Benchmark for ThCr2Si2-type NdCo2P2

### Lattice constant a
| source | value | notes |
|---|---|---|
| GGA-PBEsol | 3.785 Å | calculated |
| expt. | 3.891 Å | 295 K, powder X-ray diffraction |
| expt. | 3.893 Å | 2 K, neutron powder diffraction |

### Lattice constant c
| source | value | notes |
|---|---|---|
| GGA-PBEsol | 9.742 Å | calculated |
| expt. | 9.628 Å | 2 K, neutron powder diffraction |
| expt. | 9.687 Å | 295 K, powder X-ray diffraction |